Calculations on BaAl₂ZrO₆ [P4/mmm] with PBEsol yield an electron effective mass m* of 0.59 m_0. With LDA, we obtain for GaInPSb [C2/m] an average volume per atom of 21.0 Å3/atom. With PBE+D3(BJ), we obtain for Ga4TeSe2S [P3m1] an average volume per atom of 25.3 Å3/atom. Calculations on NaLiAs₂Se₄ [Cm] (under uniaxial strain of +2% in the [010] direction, other dimensions fixed) with HSE06 yield a calculated energy gap of 0.87 eV. With PBE+D3(BJ), we obtain for Cd₂AsI [P3m1] an average volume per atom of 33.2 Å3/atom. Calculations on 3R-gallium selenide ((0001) biaxial strain, ε = +1.2%) with rev-vdW-DF2 yield a harmonic average of the effective mass of holes over crystal directions of 0.132 m_0, a strain energy of 2.108 meV atom⁻¹ and a mean biaxial stress (tension positive) of 1.215 GPa. In experiments on GaSe (phase not stated), the hole mass is 0.5 m_e (density-of-states, approximate value, p-type, Hall constant). With SCAN, we obtain for ordered GeS₀.₅Te₀.₅ [P4/mmm] (remark: doubtful: it includes the strain energy of another functional's geometry) a heat of formation of -0.02 eV atom⁻¹. Calculations on wurtzite gallium phosphide with LDA yield a stiffness matrix element C33 of 200.6 GPa, a stiffness matrix element C44 of 45.18 GPa, a νH of 0.243, an empirical Vickers hardness estimate of 8.415 GPa, a longitudinal sound speed in the polycrystalline material of 6.217 km s⁻¹ and a transverse acoustic velocity vT in polycrystalline form of 3.624 km s⁻¹. Experiment gives GaP (F-43m) a Poisson's ratio of 0.31 (single crystal), a Knoop hardness of 950 kgf/mm² (25 g load, orientation-dependent), a longitudinal speed of sound of 6.32 km/s (298 K) and a transverse speed of sound of 3.75 km/s. With PET-OMat-S (machine-learned potential), we obtain for wurtzite zinc selenide [P6₃mc] a heat of formation of -0.71 eV atom⁻¹. Measurements on ZnSe (F-43m) find a formation enthalpy of -163 kJ/mol (298 K). With AM05, we obtain for CaPd₂Cd [Fm-3m] a heat of formation of -0.51 eV atom⁻¹. Calculations on ZrGeSi2O8 [P2/m] (-1% biaxial strain in the (100) plane) with PBE yield a longest center-to-vertex distance in the Si coordination polyhedron of 1.844 Å and a strain perpendicular to the (100) plane of 1.062 %. With PBEsol, we obtain for MgZn₅O₆ [P-3m1] (-1% [11-20] uniaxial strain) a calculated smallest direct gap of 1.033 eV. With LDA, we obtain for ZnSnO₂ [I4mm] a heat of formation of -1.60 eV atom⁻¹. With LDA, we obtain for hcp Re [P63/mmc] (+2% biaxial strain in the (11-20) plane) a calculated energy gap of 0.00 eV. Experiment gives unstrained Re (P63/mmc) a band gap of 0 eV (a metal, no gap). With PBEsol, we obtain for RuIrAg₂Al₅ [Pmm2] a net spin moment of 0.08 μB per atom. Calculations on SbVO₄ [I-4m2] with r2SCAN (remark: not the ground state) yield an electronic density of states near the Fermi level (within about 0.2 eV) of 0.181 states/eV per atom, a spin polarisation near the Fermi level of 85.04 % and a maximum spin magnetic moment on a single atom of 1.484 μB. Calculations on Al₃P₂As [P3m1] with PBEsol yield a harmonic average of the effective mass of holes over crystal directions of 0.299 m_0. With PBEsol, we obtain for MgMo₄Al [C2/m] ((001)-plane biaxial strain: +2.4%, cell clamped out of plane) a calculated energy gap of 0.00 eV. Calculations on ordered Sn₀.₆₂₅Ge₀.₃₇₅ [Cm] (+1% [010] uniaxial strain) with rSCAN yield an electronic density of states near the Fermi level (within about 0.2 eV) of 0.052 states/eV per atom. Calculations on ordered ZnSe₀.₈₇₅Te₀.₁₂₅ [R3m] with LDA yield a harmonic average of the effective mass of holes over crystal directions of 0.273 m_0. With PBEsol, we obtain for Ti₂Ta₂Al₅Ni [P4mm] an average volume per atom of 15.2 Å3/atom. With PBE, we obtain for CaMnSSe [Cm] (+1.6% [100] uniaxial strain) a net spin moment of 0.00 μB per atom. Calculations on ZrNbB₄ [P6/mmm] with PET-OMAD-S (machine-learned potential) yield a stiffness matrix element C44 of 229.6 GPa, a νH of 0.162, a longitudinal sound speed in the polycrystalline material of 8.638 km s⁻¹, a transverse acoustic velocity vT in polycrystalline form of 5.486 km s⁻¹ and a Debye temperature from elastic wave velocities of 846.9 K. Calculations on ideal beta-cristobalite GeO2 [Fd-3m] with HSE06 yield a calculated energy gap of 4.60 eV. As measured, GeO2 (rutile, P42/mnm) has a band gap of 4.68 eV (10 K, optical absorption).